DFT results

At the vdW-DF-cx level, As-site Al in Ba4AsSe2 (space group Cmcm) (25% Al doping) shows an average DOS within approximately ±0.4 eV of the Fermi level of 0.508 states/eV per atom.
At the HSE12s level, Hf3Zr3In (space group P63/m) shows an average DOS within approximately ±0.4 eV of the Fermi level of 0.753 states/eV per atom.
At the GGA-PBEsol level, a neutral Co monovacancy in Ni2Pt2Co (space group R3m) (periodic cell with 35 atoms) shows an average DOS within approximately ±0.4 eV of the Fermi level of 1.320 states/eV per atom, a spin polarization near EF of -51.93 %, a total spin magnetic moment of the cell of 23.71 Bohr magnetons and a maximum spin magnetic moment on a single atom of 1.905 Bohr magnetons.
According to r2SCAN meta-GGA, Ca-site Cr in Ti2CaO4 (space group Cmcm) (1 out of 6) (remark: doubtful: the cells may be in different spin or electronic states, so their differences needn't come from the stated change) has an average DOS within approximately ±0.4 eV of the Fermi level of 0.364 states/eV per atom.
At the PET-OMat-S (machine-learned potential) level, Co2SiGe3 (space group Pn-3m) shows an isotropic aggregate VS of 2.578 km s⁻¹ and an elastic-constant Debye temperature TD of 352.9 K.
At the MACE-MPA-0 (machine-learned potential) level, a neutral Ni-on-Co antisite defect in Ni2Pd2Co (space group I4/mmm) (25 atoms per supercell, pure elements as reference) shows a defect formation enthalpy ΔHf of -0.10 eV.
According to r2SCAN meta-GGA, a neutral Ba vacancy in BaNi2Cu3 (space group Cmcm) (24-atom cell) has an average outward movement of the atoms coordinating the defect site of -0.048 Å and a maximum host-atom displacement Δr_max of 0.309 Å.
According to PET-OMAD-S (machine-learned potential), a neutral Te-on-Sn antisite (next to 2 Sb, 2 Se and 2 Te) in Sn4Sb2TeSe (space group Fmm2) (32-atom cell, from the pure elements) has a defect formation enthalpy ΔHf of 0.64 eV.
According to HSE06 hybrid DFT, ScNi2Cu4 (space group I4/mmm) has an average DOS within approximately ±0.2 eV of the Fermi level of 0.356 states/eV per atom.
At the GGA-PBEsol level, a (100) slab of Ni2Nd2Mg (space group P4/mbm) (film 3.7 angstroms in thickness) (remark: doubtful: the result may have an error that comes from the set-up or the analysis) shows a maximum spin magnetic moment on a single atom of 3.305 Bohr magnetons.
At the GGA-PBEsol level, ReTaSi (space group P31m) shows an average DOS within approximately ±0.4 eV of the Fermi level of 0.542 states/eV per atom.
At the rMS-RPBEl level, Ga3AlAu2Cu2Zr4 (space group Cmm2) (remark: doubtful: it includes the strain energy of another functional's geometry) shows a ΔE_mix vs. P-43m Zr4Au4AlGa3 and P-43m Zr4Cu4AlGa3 of 14.31 meV/atom.
At the GGA-PBEsol level, a (100) slab of Sn2Sc2Mg (space group P4/mbm) (film 3.7 angstroms in thickness) shows an average DOS within approximately ±0.2 eV of the Fermi level of 1.395 states/eV per atom.
At the GGA-PBEsol level, a (100) slab of Rh2CaGe2 (space group I4/mmm) (film 4.1 angstroms in thickness) shows a computed bandgap energy of 0.00 eV.
At the GGA-PBEsol level, the (110) surface of Fr3Bi (space group Fm-3m) (6.6 Å film) shows a computed bandgap energy of 0.00 eV.
According to SCAN0, titanium dioxide-II (space group Pbcn) has a computed largest gap near EF of 5.265 eV and a computed E_gap (HOMO-LUMO) of 5.265 eV. Measurements on TiO2 (Pbcn) find a band gap of 3.18 eV (powder, nanostructure, valence-loss EELS and UV-VIS diffuse reflectance).
At the SevenNet-l3i5 (machine-learned potential) level, Cu2Ag3CdMg2 (space group C222) shows a G_Hill of 18.92 GPa, an aggregate Young's modulus Y (VRH) of 52.70 GPa, a highest Γ-point phonon frequency of the simulation cell of 245.4 cm-1, a ΔE_mix vs. I4/mmm MgAg2Cu and I4/mmm MgCd2Cu of -10.49 meV/atom, a Poisson's ratio νH in the Hill approximation of 0.393 and a polycrystalline longitudinal sound velocity of 3.782 km s⁻¹.
At the GGA-PBEsol level, Sr-site Mo in tetragonal CuSrO2 (1 out of 8) (remark: doubtful) shows a substitution energy of 2.72 eV.
According to LAK, Al-site Zr in B2 ruthenium aluminide (1 out of 16) has an average DOS within approximately ±0.4 eV of the Fermi level of 0.719 states/eV per atom.
At the r2SCAN meta-GGA level, a (11-20) slab of TlAcSe2 (space group R-3m) (film 4.5 angstroms in thickness) shows an electron affinity of 2.19 eV.
At the GGA-PBEsol level, a (001) slab of ScSeS (space group C2/m) (film 15.1 angstroms in thickness) shows an electron affinity of 4.39 eV.
According to HSE06 hybrid DFT, a (010) slab of RuMo2Nb3 (roughly 14 Å in thickness, a {110} face of the cubic parent, outermost ruthenium substituted with platinum) has an E_vac − EF of 4.47 eV.
At the rigid-ion Morse (force field) level, Zn3MgGe2Si2O12 (space group P1) shows a volume of 11.8 Å3/atom.
According to MACE-MPA-0 (machine-learned potential), Na2TaVSe4 (space group P-6m2) has a volume of 20.6 Å3/atom.